Computed values

* ordered MoSe0.75Te1.25 (space group Pm, #6), +2% [010] uniaxial strain: rVV10 (remark: doubtful: the average over energy may be far from the value at the Fermi level itself, and can even change the other way) density of electronic states g(E) within roughly 0.4 eV on either side of the Fermi level 0.373 states/eV per atom
* GaInN2 (space group Cmmm): PET-OMat-S (machine-learned potential) heat of formation 0.17 eV per atom
* Ba3Ti2SnO9 (space group Cmmm, #65), -1.2% [100] uniaxial strain: r²SCAN+D3(BJ)-ATM (remark: doubtful) average electron effective mass 1.55 m_0
* cristobalite-type BPO4, uniaxially strained by +1% along [100], zero transverse strain: PBE+D3(BJ) (remark: doubtful) hole eff. mass (directional harmonic avg.) 3.917 m_0
* MoReSe3Te (space group P3m1): LDA (VWN) density of electronic states g(E) within roughly 0.2 eV on either side of the Fermi level 0.578 states/eV per atom, maximum spin magnetic moment on a single atom 0.000 Bohr magnetons
* CoCu (space group P-6m2, #187): WC density of electronic states g(E) within roughly 0.2 eV on either side of the Fermi level 1.032 states/eV per atom, average Fermi velocity 3.141 10⁵ m/s, spin polarization ratio near the Fermi energy -66.56 %, maximum spin magnetic moment on a single atom 1.562 Bohr magnetons
* HfTiO4 (space group Pc), on the lattice of HfZrO4: mBJ hole eff. mass (directional harmonic avg.) 2.411 m_0
* Fe4Ir2PtNi (space group C2/m, #12): MACE-MPA-0 (machine-learned potential) heat of formation -0.08 eV per atom
* A15 V3Pb, uniaxially strained by +1.6% along [111], zero transverse strain: LDA density of electronic states g(E) within roughly 0.2 eV on either side of the Fermi level 1.339 states/eV per atom, E(ε) − E(0) 2.464 meV atom⁻¹, axial stress under uniaxial loading (tensile positive) 3.093 GPa
* FeCoPtNi (space group Pmmm, #47), -0.75% [010] uniaxial strain: MACE-MPA-0 (machine-learned potential) E(ε) − E(0) 0.366 meV atom⁻¹, axial stress under uniaxial loading (tensile positive) -1.255 GPa
* CdZn3SeTe3 (space group Pmm2): GGA-PBEsol K_0 51 GPa
* ordered NbS0.5Se1.5 (space group P-6m2, #187), biaxially strained by +0.5% in the (0001) plane: PBE+D3(BJ) volume 20.8 Å3/atom
* AlAs, under +1.5% shear between [001] and [110]: GGA-PBE softest optical mode frequency at q = 0 (negative if unstable) 344.0 cm⁻¹, relative permittivity ε_r (electronic contribution, averaged over directions) 9.544 [measured: unstrained AlAs (F-43m): electronic permittivity 8.16 (300 K)]
* Ga3PAs2 (space group Imm2, #44): GGA-PBEsol heat of formation -0.34 eV per atom
* W2Mo2Se3Te5 (space group Pm, #6), biaxially strained by -0.75% in the (001) plane: PBE+D3(BJ) density of electronic states g(E) within roughly 0.4 eV on either side of the Fermi level 0.301 states/eV per atom, E(ε) − E(0) 1.507 meV atom⁻¹, ⟨σ_∥⟩ (tension positive) -1.391 GPa
* ordered Ta0.75Nb0.25Co2 (space group R3m, #160), biaxially strained by +3% in the (0001) plane: r²SCAN+rVV10 magnetic moment 1.05 μB per atom
* Sn3SeTe2 (space group P-3m1), +2.4% biaxial strain in the (0001) plane, other dimensions held: GGA-PBE (remark: without LO-TO splitting) top zone-centre optical mode 129 cm⁻¹
* PtPdNi2Si4 (space group Pm, #6), biaxially strained by -1.2% in the (010) plane: RPBE volume 13.9 Å3/atom
* Nb4N (space group Pm-3m): GGA-PBEsol softest optical mode frequency at q = 0 (negative if unstable) 138.1 cm⁻¹
* B2 TiRu (space group Pm-3m, #221), external pressure of 10 GPa: GGA-PBE density of electronic states g(E) within roughly 0.2 eV on either side of the Fermi level 0.256 states/eV per atom, average Fermi velocity 7.604 10⁵ m/s
* Si3As4 (space group P63/m, #176): PET-OMat-S (machine-learned potential) elastic stiffness coefficient c44 22.88 GPa, ν (Hill average) 0.340, polycrystalline P-wave velocity 4.503 km s⁻¹, transverse acoustic velocity v_T in polycrystalline form 2.216 km s⁻¹, Debye temperature from elastic wave velocities 251.6 K
* W3MoSe8 (space group Pmm2): rev-vdW-DF2 a-axis length 3.303 Å, b 13.07 Å, unit-cell edge length c 5.721 Å, crystallographic density D_x 8.598 g/cm^3, average nearest-neighbor distance 2.544 Å, shortest center-to-vertex distance in the Se coordination polyhedron 2.540 Å
* ZnGeN2 (space group P-6m2, #187), external pressure of 4 GPa: LDA volume 11.9 Å3/atom [measured: ZnGeN2 (Pna21) at ambient pressure: volume 11.40 Å³/atom (diffraction)]
* GeBiGaSe4 (space group I-4m2, #119): PET-OMat-S (machine-learned potential) heat of formation -0.19 eV per atom
* TaZr2N3 (space group I4/mmm, #139): r²SCAN+rVV10 density of electronic states g(E) within roughly 0.2 eV on either side of the Fermi level 0.350 states/eV per atom
* TaWTi2N4 (space group P3m1), +0.8% uniaxial strain along [0001]: CHGNet 0.3.0 (machine-learned potential) volume 10.3 Å3/atom
* LiAgCl2 (space group P3m1, #156): PET-OMat-S (machine-learned potential) arithmetic mean of the Voigt and Reuss shear moduli 5.35 GPa, VRH Young's modulus 14.94 GPa, elastic stiffness coefficient c11 27.29 GPa, elastic stiffness coefficient c12 18.46 GPa, elastic stiffness coefficient c13 22.49 GPa, elastic stiffness coefficient c33 41.90 GPa
* SrAgSi3 (space group I4mm, #107): PET-MAD-S 1.6 (machine-learned potential) softest optical mode frequency at q = 0 (negative if unstable) 94.39 cm⁻¹
* Fe5Co4Pt (space group P4/mmm, #123): EAM (force field) (remark: doubtful: it relaxed to a cell whose proportions differ from the given one's by over 8%; without LO-TO splitting) top zone-centre optical mode 289 cm⁻¹
* NaSbTe2 (space group R-3m, #166), +3.6% [0001] uniaxial strain: GGA-PBEsol softest optical mode frequency at q = 0 (negative if unstable) 84.41 cm⁻¹
* Ga3AlN4 (space group Pm), +1.2% uniaxial strain along [010]: PET-OMAD-S+D3(BJ) (machine-learned potential) volume 11.0 Å3/atom
* PbZrO3 (space group Amm2): r²SCAN volume 14.7 Å3/atom [measured: volume 14.36 Å³/atom (diffraction)]